Simulation summary

Calculations on AlInGa2O6 (P-3m1) (+1% biaxial strain in the (0001) plane) with GLLB-SC yield a CBM effective mass of 0.32 m_0.
With PET-OMAD-S (machine-learned potential), we obtain for cubic AsMo6Sn (#200) a lowest zone-center optical phonon frequency (negative if imaginary) of 115.8 cm^-1.
Calculations on trigonal HgN2Si (#156) (-2.4% biaxial strain in the (11-20) plane) with GGA-PBE yield a lattice strain perpendicular to the (11-20) planes of 2.635 %.
With TPSS, we obtain for BiNbO4 (Cmmm) a CBM effective mass of 0.56 m_0.
Calculations on Mo2SSe3 (P-3m1) (-0.75% biaxial strain in the (0001) plane) with PBE+D3(BJ) yield a volume per atom of 18.9 A^3/atom.
With r²SCAN, we obtain for orthorhombic AgNa3S2 (#72) (+1% biaxial strain in the (001) plane) (remark: doubtful) a harmonic average of the effective mass of holes over crystal directions of 1.277 m_0.
With r²SCAN, we obtain for monoclinic Mo2NbZr (#10) a DOS near EF (about ±0.2 eV) of 1.027 states/eV per atom.
With PET-OMat-S (machine-learned potential), we obtain for hexagonal Co2OS (#187) (at 10 GPa) a volume per atom of 11.3 A^3/atom.
Calculations on Al4PAs3 (Pmm2) (-2.4% biaxial strain in the (001) plane) with SevenNet-l3i5 (machine-learned potential) yield a volume per atom of 22.2 A^3/atom.
With PBEsol+D3(BJ), we obtain for MgSn5O6 (Cm) (remark: doubtful: it includes the strain energy of another functional's geometry) an E_form of -1.55 eV atom⁻¹.
Calculations on a nanosheet of PTe2TiZr (+1.2% uniaxial strain in its plane, at right angles to a shortest lattice vector) with GGA-PBEsol yield an average nearest-neighbour interatomic distance of 2.637 Å, a thickness d from the bottommost to the topmost atom of 6.432 Å, a shortest Ti–neighbor distance in the first coordination shell of 2.476 Å, a longest Ti–X distance (X = first-shell neighbor) of 2.786 Å and an in-plane transverse strain of -0.326 %.
Calculations on InScN2 (P3m1) with SCAN (remark: doubtful) yield a harmonic average of the effective mass of holes over crystal directions of 0.566 m_0.
Calculations on trigonal GaInNSb (#156) with GGA-PBEsol yield an E_form of 0.03 eV atom⁻¹.
With LDA, we obtain for cubic IrO6Pb2Sr (#225) (at 12 GPa) a volume per atom of 13.5 A^3/atom.
With GGA-PBEsol, we obtain for cubic AgAuMgSn (#216) an E_form of -0.23 eV atom⁻¹.
With GGA-PBE, we obtain for CuAu-ordered Ga0.5Al0.5As (+2% biaxial strain in the (001) plane) a lattice strain perpendicular to the (001) planes of -1.835 %.
Calculations on orthorhombic BaO3Ti (-1.5% biaxial strain in the (010) plane) with LDA yield a harmonic average of the effective mass of holes over crystal directions of 1.161 m_0.
Calculations on tetragonal Ba2NbO6Y (#123) (P4/mmm order with 33% unlike pairs) with GGA-PBE yield a mass density of 5.878 g/cm3 and an average nearest-neighbour interatomic distance of 2.233 Å. Experiment gives Ba2NbO6Y (Fm-3m) a density of 6.11 g/cm³.
Calculations on trigonal GaInPSb (#156) (+2.4% biaxial strain in the (0001) plane, other dimensions held) with GGA-PBE (remark: without LO-TO splitting) yield a top zone-centre optical mode of 300 cm^-1.
Calculations on rhombohedral C3Hf2W2 (#166) (+1% uniaxial strain along [0001]) with GGA-PBE yield a volume per atom of 12.9 A^3/atom.
With GFN1-xTB (tight binding), we obtain for 4H-Si (#194) a Voigt–Reuss–Hill shear modulus of 45.74 GPa, a polycrystalline Young's modulus (Hill) of 116.0 GPa, a single-crystal elastic constant C11 of 150.7 GPa, a single-crystal elastic constant C12 of 55.48 GPa, a single-crystal elastic constant C13 of 43.24 GPa and a single-crystal elastic constant C33 of 166.7 GPa. In experiments on Si (Fd-3m), the shear modulus is 64 GPa (300 K). In experiments on Si (phase not stated), the Young's modulus is 160 GPa (polycrystal, microscale structure).
With GGA-PBE, we obtain for Pd a single-crystal elastic constant C44 of 64.99 GPa. When it is measured, the C44 is 70.8 GPa (fcc, single crystal).
With RPBE+D3, we obtain for hexagonal AlGa2P3 (#186) a harmonic average of the effective mass of holes over crystal directions of 0.302 m_0.
With vdW-DF-cx, we obtain for monoclinic Cu3In2O6Sc (#12) (+2.4% biaxial strain in the (001) plane, other dimensions held) a calculated electronic band gap of 0.87 eV.
With PBEsol+U, we obtain for orthorhombic HfO6Si2 (#21) (at 3 GPa) a volume per atom of 16.4 A^3/atom.
With MACE-MPA-0 (machine-learned potential), we obtain for ScAlO3 (I4/mcm) (remark: without LO-TO splitting) a top zone-centre optical mode of 888 cm^-1.
With PET-MAD-S 1.6 (machine-learned potential), we obtain for YAlN2 (P-4m2) an E_form of -1.45 eV atom⁻¹.
Calculations on In3PSb2 (I-4m2) (+0.5% biaxial strain in the (001) plane) with GGA-PBE yield a calculated electronic band gap of 0.00 eV.
Calculations on trigonal LuO6SeTi (#149) (at 8 GPa) with revPBE (remark: doubtful: the average over energy may be far from the value at the Fermi level itself, and can even change the other way) yield a DOS near EF (about ±0.2 eV) of 0.474 states/eV per atom.
Calculations on bcc Ni with GGA-PBEsol yield a DOS near EF (about ±0.2 eV) of 1.808 states/eV per atom, a ⟨vF⟩ of 2.517 10⁵ m/s, a spin polarization ratio near the Fermi energy of -57.61 % and a largest single-site spin moment (m_max) of 0.554 μB. In experiments on Ni (Fm-3m), the ordered moment is 0.6 μB (for Ni, reduced to saturation at 0 K).
With GGA-PBEsol, we obtain for trigonal AlGa2N3 (#156) (+0.8% biaxial strain in the (10-10) plane) a c of 15.49 Å, a mass density of 5.158 g/cm3, an average nearest-neighbour interatomic distance of 1.926 Å, a shortest N–neighbor distance in the first coordination shell of 1.907 Å, a longest N–X distance (X = first-shell neighbor) of 1.971 Å and a lattice strain perpendicular to the (10-10) planes of -0.499 %.
With LAK, we obtain for orthorhombic O4TaY (#65) (remark: doubtful) a CBM effective mass of 0.94 m_0.